DFT results

According to SevenNet-l3i5+D3(BJ) (machine-learned potential), BaSrOS (space group R3m, no. 160) (remark: without LO-TO splitting) has a maximum zone-center phonon frequency (no LO-TO splitting) of 316 cm⁻¹.
At the MACE-MPA-0 (machine-learned potential) level, Ge₆SSe₂Te₃ (space group C2, no. 5) (remark: without LO-TO splitting) shows a maximum zone-center phonon frequency (no LO-TO splitting) of 226 cm⁻¹.
According to GGA-PBE, wurtzite Si₀.₅Ge₀.₅ (biaxial ε∥ = -1.6%, (0001) plane) (remark: without LO-TO splitting) has a maximum zone-center phonon frequency (no LO-TO splitting) of 412 cm⁻¹. As measured, Si0.5Ge0.5 (diamond-type random alloy, Fd-3m) has a highest zone-centre phonon of 490 cm⁻¹ (film, 300 K, Raman scattering).
At the GGA-PBEsol level, GaAl₂Sb₃ (space group I4̄m2, no. 119) (uniaxial [001] strain of -1%) (remark: without LO-TO splitting) shows a maximum zone-center phonon frequency (no LO-TO splitting) of 333 cm⁻¹.
According to LDA, HfGe (space group Fm3̄m, no. 225) (remark: without LO-TO splitting) has a maximum zone-center phonon frequency (no LO-TO splitting) of 233 cm⁻¹.
According to SevenNet-l3i5 (machine-learned potential), Ta3CrO8 (space group Immm) (remark: without LO-TO splitting) has a maximum zone-center phonon frequency (no LO-TO splitting) of 697 cm⁻¹.
According to GGA-PBEsol, ordered Mg₀.₅Zn₀.₅O (space group P3m1, no. 156) (biaxial ε∥ = -1.5%, (0001) plane) (remark: without LO-TO splitting) has a maximum zone-center phonon frequency (no LO-TO splitting) of 549 cm⁻¹.
According to GFN1-xTB (tight binding), zinc-blende Sn₀.₅Ge₀.₅ (remark: without LO-TO splitting) has a maximum zone-center phonon frequency (no LO-TO splitting) of 229 cm⁻¹.
At the SevenNet-l3i5+D3(BJ) (machine-learned potential) level, cubic K3Bi (space group Fm-3m) (+2% uniaxial strain along [110], other dimensions held) (remark: without LO-TO splitting) shows a maximum zone-center phonon frequency (no LO-TO splitting) of 116 cm⁻¹.
According to PET-OMat-S (machine-learned potential), h-MgO (space group P63/mmc) (-2.4% biaxial strain in the (11-20) plane, other dimensions held) (remark: without LO-TO splitting) has a maximum zone-center phonon frequency (no LO-TO splitting) of 577 cm⁻¹. As measured, unstrained MgO (rocksalt, Fm-3m) has a highest zone-centre phonon of 396.5 cm⁻¹ (single crystal, 295 K, infrared reflectance).
At the PET-OMat-S (machine-learned potential) level, VIn₃O₆ (space group R3, no. 146) (remark: without LO-TO splitting) shows a maximum zone-center phonon frequency (no LO-TO splitting) of 596 cm⁻¹.
At the PET-OMat-S (machine-learned potential) level, PtCo₂Si₆ (space group P3̄m1, no. 164) (remark: without LO-TO splitting) shows a maximum zone-center phonon frequency (no LO-TO splitting) of 379 cm⁻¹.
According to PBE+D3(BJ), ordered In₀.₅Ga₀.₅S₀.₅Se₀.₅ (space group P6̄m2, no. 187) (remark: without LO-TO splitting) has a maximum zone-center phonon frequency (no LO-TO splitting) of 317 cm⁻¹.
At the PET-OMat-S (machine-learned potential) level, NbSi₃C₄ (space group P3m1, no. 156) (remark: without LO-TO splitting) shows a maximum zone-center phonon frequency (no LO-TO splitting) of 844 cm⁻¹.
According to MACE-MPA-0 (machine-learned potential), Ti₂NiCN₂ (space group P3m1, no. 156) (remark: without LO-TO splitting) has a maximum zone-center phonon frequency (no LO-TO splitting) of 509 cm⁻¹.
According to PET-MAD-S 1.6 (machine-learned potential), W₃Nb₂ (space group C2/m, no. 12) (remark: without LO-TO splitting) has a maximum zone-center phonon frequency (no LO-TO splitting) of 209 cm⁻¹.
At the SevenNet-0 (machine-learned potential) level, rock-salt TiN (uniaxially strained by -3.6% along [111], zero transverse strain) (remark: without LO-TO splitting) shows a maximum zone-center phonon frequency (no LO-TO splitting) of 549 cm⁻¹.
At the PET-OMAD-S (machine-learned potential) level, La3Ge2N3O4 (space group I-4m2) (remark: without LO-TO splitting) shows a maximum zone-center phonon frequency (no LO-TO splitting) of 818 cm⁻¹.
At the PET-OMAD-S (machine-learned potential) level, MgRuAs₂ (space group R3m, no. 160) (remark: without LO-TO splitting) shows a maximum zone-center phonon frequency (no LO-TO splitting) of 310 cm⁻¹.
At the r²SCAN level, wurtzite GaSb (space group P63mc) (+1.2% uniaxial strain along [11-20]) (remark: without LO-TO splitting) shows a maximum zone-center phonon frequency (no LO-TO splitting) of 224 cm⁻¹. As measured, GaSb (F-43m) has a highest zone-centre phonon of 226 cm⁻¹ (by Raman scattering, on a bulk sample).
According to GGA-PBEsol, Na₅AgTe₃ (space group P6̄2m, no. 189) (remark: without LO-TO splitting) has a maximum zone-center phonon frequency (no LO-TO splitting) of 198 cm⁻¹.
According to GGA-PBEsol, Sr4Bi2O (space group I4/mmm) (remark: without LO-TO splitting) has a maximum zone-center phonon frequency (no LO-TO splitting) of 283 cm⁻¹.
At the GGA-PBE level, CuSbOS (space group R3m, no. 160) (pressurized to 8 GPa) (remark: without LO-TO splitting) shows a maximum zone-center phonon frequency (no LO-TO splitting) of 326 cm⁻¹.
At the SevenNet-l3i5 (machine-learned potential) level, ordered Mg₀.₅Cd₀.₅SO₄ (space group Amm2, no. 38) (remark: without LO-TO splitting) shows a maximum zone-center phonon frequency (no LO-TO splitting) of 1151 cm⁻¹.
At the GFN1-xTB (tight binding) level, ordered AlP₀.₂₅As₀.₅Sb₀.₂₅ (space group Amm2, no. 38) (remark: without LO-TO splitting) shows a maximum zone-center phonon frequency (no LO-TO splitting) of 395 cm⁻¹.
According to SevenNet-0 (machine-learned potential), K2LiFeF6 (space group P-3m1) (remark: without LO-TO splitting) has a maximum zone-center phonon frequency (no LO-TO splitting) of 537 cm⁻¹.
According to GFN1-xTB (tight binding), C (space group R-3m) (-1.6% biaxial strain in the (0001) plane) (remark: without LO-TO splitting) has a maximum zone-center phonon frequency (no LO-TO splitting) of 1608 cm⁻¹. Experiment gives unstrained C (diamond, Fd-3m) a highest zone-centre phonon of 1332 cm⁻¹ (single crystal, T2g, Raman).
According to MACE-MPA-0 (machine-learned potential), CaCdHg₆S₈ (space group P4̄2m, no. 111) (remark: without LO-TO splitting) has a maximum zone-center phonon frequency (no LO-TO splitting) of 276 cm⁻¹.
At the GFN1-xTB (tight binding) level, NbSnSi4Ge6 (space group C222) (remark: without LO-TO splitting) shows a maximum zone-center phonon frequency (no LO-TO splitting) of 351 cm⁻¹.
According to SevenNet-0 (machine-learned potential), ordered Ge₀.₂Si₀.₈C (space group R3m, no. 160) (remark: without LO-TO splitting) has a maximum zone-center phonon frequency (no LO-TO splitting) of 840 cm⁻¹.
According to PET-MAD-S 1.6 (machine-learned potential), Zr3C2 (space group P63/mmc) (remark: without LO-TO splitting) has a maximum zone-center phonon frequency (no LO-TO splitting) of 583 cm⁻¹.
At the PET-OMAD-S (machine-learned potential) level, NaSbSTe (space group Pmm2, no. 25) (remark: without LO-TO splitting) shows a maximum zone-center phonon frequency (no LO-TO splitting) of 301 cm⁻¹.